compound & space group & case & functional & result & expt. \\
\hline
V3Co3SnGeSi2 & Pm & - & PET-OMat-S (machine-learned potential) & volume per atom 14.3 Å^3/atom & - \\
hexagonal diamond Si & P63/mmc & under biaxial strain of -1% in the (10-10) plane & GW (G0W0@LDA) & theoretical bandgap 0.85 eV & unstrained Si (4H, P63/mmc): optical gap = 1.2 eV (single crystal) \\
alpha-Fe2O3 & R-3c & under biaxial strain of +4.5% in the (0001) plane & rigid-ion Morse (force field) & E_strained − E_unstrained 45.35 meV atom⁻¹; average in-plane normal stress (+ tensile, − compressive) 16.41 GPa & - \\
h-BN & - & - & GFN1-xTB (tight binding) & volume per atom 9.2 Å^3/atom & volume = 9.04 Å³/atom (diffraction) \\